DFT results

crystal, space group, theory, remark, result, lab value
cubic perovskite BaFeO3, -, r2SCAN+U, -, largest atomic moment 3.60 μB; magnetisation 0.75 T; size of the spin polarisation at Fermi level 63 %; lead of parallel spins over the best other order 30 meV per magnetic atom, "saturation moment per atom = 0.7 μB (cubic perovskite, powder, in a saturating field, magnetisation)"
TiWBi, P4/nmm, DFT-r2SCAN, the magnetic order is undecided, largest atomic moment 0.26 μB; magnetisation 0.06 T; size of the spin polarisation at Fermi level 13 %; lead of parallel spins over the best other order 0.0 meV per magnetic atom, -
ZrCoSi, Pnma, DFT-r2SCAN, the magnetic order is undecided, largest atomic moment 0.84 μB; magnetisation 0.21 T; size of the spin polarisation at Fermi level 15 %; lead of parallel spins over the best other order 1 meV per magnetic atom, -
ordered NiSe0.5S0.5, R3m, DFT-r2SCAN, -, largest atomic moment 0.57 μB; magnetisation 0.01 T; size of the spin polarisation at Fermi level 11 %; lead of parallel spins over the best other order -7 meV per magnetic atom, -
ScCo7Ga16, C2/m, DFT-r2SCAN, -, largest atomic moment 1.13 μB; magnetisation 0.00 T; size of the spin polarisation at Fermi level 0.00 %, -
LiYMg6, P-43m, DFT-r2SCAN, the magnetic order is undecided, largest atomic moment 0.23 μB; magnetisation 0.04 T; size of the spin polarisation at Fermi level 5 %; lead of parallel spins over the best other order -1 meV per magnetic atom, -
CaNb2O4, Cmcm, DFT-r2SCAN, the magnetic order is undecided, largest atomic moment 0.06 μB; magnetisation 0.04 T; size of the spin polarisation at Fermi level 29 %; lead of parallel spins over the best other order 1 meV per magnetic atom, -
La3CoSi3I, R3m, DFT-r2SCAN, -, largest atomic moment 1.33 μB; magnetisation 0.00 T; size of the spin polarisation at Fermi level 0.00 %; lead of parallel spins over the best other order -52.6 meV per magnetic atom, -
FeCrTeO6, P42nm, r2SCAN+U, -, largest atomic moment 4.01 μB; magnetisation 0.24 T; lead of parallel spins over the best other order -44 meV per magnetic atom, -
orthorhombic dicobalt phosphide, -, DFT-r2SCAN, -, largest atomic moment 1.23 μB; magnetisation 0.00 T; size of the spin polarisation at Fermi level 0.00 %; lead of parallel spins over the best other order -29 meV per magnetic atom, -
SrV4O9, P4/n, r2SCAN+U, the magnetic order is undecided, largest atomic moment 0.70 μB; magnetisation 0.00 T; lead of parallel spins over the best other order -3 meV per magnetic atom, -
Ni4IrN, Cmmm, DFT-r2SCAN, -, largest atomic moment 0.93 μB; magnetisation 0.00 T; size of the spin polarisation at Fermi level 0.00 %; lead of parallel spins over the best other order -7 meV per magnetic atom, -
Nb20Co3Pt6Al, P2/m, DFT-r2SCAN, -, largest atomic moment 1.56 μB; lead of parallel spins over the best other order -13 meV per magnetic atom, -
Mg8Mo16O31N, Cm, r2SCAN+U, the magnetic order is undecided, largest atomic moment 1.75 μB; magnetisation 0.02 T, -
TiV4Ge3, I4/mcm, DFT-r2SCAN, -, largest atomic moment 1.46 μB; magnetisation 0.00 T; size of the spin polarisation at Fermi level 0.00 %; lead of parallel spins over the best other order -62 meV per magnetic atom, -
τ1-Fe3Al3Si2, -, DFT-r2SCAN, -, largest atomic moment 0.83 μB; magnetisation 0.00 T; size of the spin polarisation at Fermi level 0.00 %; lead of parallel spins over the best other order -16 meV per magnetic atom, -
Gd8O11(O2), P2/m, r2SCAN+rVV10, the magnetic order is undecided, largest atomic moment 6.86 μB; magnetisation 0.00 T; lead of parallel spins over the best other order -4 meV per magnetic atom, -
Ba4Mn4MoO3(PO4)(P2O7)3, P1, r2SCAN+U, the magnetic order is undecided, largest atomic moment 4.21 μB; magnetisation 0.18 T; lead of parallel spins over the best other order -13 meV per magnetic atom, -
TiCo7Ga16, I4/mmm, DFT-r2SCAN, -, largest atomic moment 1.14 μB; magnetisation 0.11 T; size of the spin polarisation at Fermi level 21 %, -
Rb6Cu3MnTa2Se4S8, Fddd, DFT-r2SCAN, the magnetic order is undecided, largest atomic moment 2.46 μB; magnetisation 0.03 T; lead of parallel spins over the best other order 0.0 meV per magnetic atom, -
NaGdBr4, P2/c, DFT-r2SCAN, -, largest atomic moment 6.96 μB; magnetisation 0.00 T; lead of parallel spins over the best other order -1 meV per magnetic atom, -
La4OsMo5O24, P1, r2SCANh, the magnetic order is undecided, largest atomic moment 0.68 μB; magnetisation 0.05 T; lead of parallel spins over the best other order -0.2 meV per magnetic atom, -
Cr3Ir2Au2, I4/mmm, DFT-PBEsol, -, largest atomic moment 2.19 μB; magnetisation 0.00 T; size of the spin polarisation at Fermi level 0.00 %; lead of parallel spins over the best other order -155 meV per magnetic atom, -
LaCoGe, P4/nmm, DFT-r2SCAN, -, largest atomic moment 1.47 μB; magnetisation 0.00 T; size of the spin polarisation at Fermi level 0.00 %; lead of parallel spins over the best other order -40 meV per magnetic atom, -